{"formula": "TaMo3S4Se4", "sg": "No. 156", "case": "+2% isotropic strain within the (0001) plane", "xc": "rev-vdW-DF2", "volume [Å³ per atom]": 20.1}
{"formula": "Ta3NbTi2C6", "sg": "C2", "xc": "optB88-vdW", "volume [Å³ per atom]": 10.9}
{"formula": "Ge2SbAlTe5", "sg": "No. 156", "xc": "DFT (LDA)", "volume [Å³ per atom]": 26.5}
{"formula": "copper chromium disulfide (CuCrS2)", "sg": "No. 160", "xc": "PET-OMat-S (machine-learned potential)", "volume [Å³ per atom]": 16.4, "experiment": "volume = 16.35 Å³/atom (diffraction)"}
{"formula": "AlHf2NbO8", "sg": "No. 82", "xc": "DFT-PBEsol", "volume [Å³ per atom]": 10.4}
{"formula": "BN", "sg": "Fmm2", "case": "-3% uniaxial strain along [010]", "xc": "DFT (LDA)", "volume [Å³ per atom]": 8.5, "experiment": "unstrained BN (F-43m): volume = 5.91 Å³/atom (diffraction)"}
{"formula": "GaAlBN3", "sg": "P3m1", "xc": "PET-OMat-S (machine-learned potential)", "volume [Å³ per atom]": 9.5}
{"formula": "Sr4BiSb", "sg": "No. 65", "xc": "MACE-MPA-0 (machine-learned potential)", "volume [Å³ per atom]": 38.6}
{"formula": "TaVSe5", "sg": "No. 107", "case": "pressure: 1.5 GPa", "xc": "DFT-PBEsol", "volume [Å³ per atom]": 35.0}
{"formula": "chalcopyrite cadmium silicon arsenide", "sg": "No. 122", "xc": "PET-OMAD-S+D3(BJ) (machine-learned potential)", "volume [Å³ per atom]": 23.0}
{"formula": "Zr6CoAlSb", "sg": "P-62m", "xc": "MACE-MPA-0 (machine-learned potential)", "remark": "doubtful: it relaxed to a cell whose proportions differ from the given one's by over 8%", "volume [Å³ per atom]": 20.6}
{"formula": "manganese(II) oxide (MnO)", "sg": "No. 119", "case": "+0.75% isotropic strain within the (001) plane", "xc": "DFT (LDA)", "volume [Å³ per atom]": 11.3, "experiment": "unstrained MnO (Fm-3m): volume = 10.97 Å³/atom (diffraction)"}
{"formula": "NaInS2", "sg": "No. 166", "xc": "DFT-PBEsol", "volume [Å³ per atom]": 20.7, "experiment": "volume = 20.76 Å³/atom (diffraction)"}
{"formula": "Nb3Mo3Co7", "sg": "No. 160", "case": "+2% [0001] uniaxial strain", "xc": "DFT-r2SCAN", "volume [Å³ per atom]": 13.0}
{"formula": "SnCd2Se3", "sg": "No. 139", "xc": "DFT-PBE", "volume [Å³ per atom]": 24.9}
{"formula": "GaAlP2", "sg": "Pmn21", "case": "-3% biaxial strain in the (001) plane", "xc": "GFN1-xTB (tight binding)", "volume [Å³ per atom]": 21.2}
{"formula": "ZB gallium arsenide", "xc": "DFT-PBE", "volume [Å³ per atom]": 23.7, "experiment": "volume = 22.59 Å³/atom (diffraction)"}
{"formula": "cubic PbVO3", "sg": "No. 221", "case": "spin-restricted", "xc": "DFT-PBE", "volume [Å³ per atom]": 11.8, "experiment": "PbVO3 (P4mm): volume = 13.45 Å³/atom (90 K, diffraction)"}
{"formula": "CaCu2O2", "sg": "I41/amd", "case": "at 10 GPa", "xc": "DFT-PBE", "volume [Å³ per atom]": 12.2}
{"formula": "Fe6Co2PtNi3", "sg": "No. 6", "case": "-1.2% isotropic strain within the (001) plane", "xc": "DFT-PBE", "volume [Å³ per atom]": 11.7}
{"formula": "In2SSe2", "sg": "No. 156", "xc": "r2SCAN+D4", "volume [Å³ per atom]": 25.0}
{"formula": "WMoS3Te", "sg": "P3m1", "case": "+2% biaxial strain in the (0001) plane", "xc": "PET-OMat-S+D3(BJ) (machine-learned potential)", "volume [Å³ per atom]": 19.6}
{"formula": "Bi2TiAlO6", "sg": "No. 146", "xc": "DFT-r2SCAN", "volume [Å³ per atom]": 11.8}
{"formula": "alpha-silicon nitride", "sg": "No. 159", "xc": "DFT-PBEsol", "volume [Å³ per atom]": 10.5, "experiment": "volume = 10.49 Å³/atom (diffraction)"}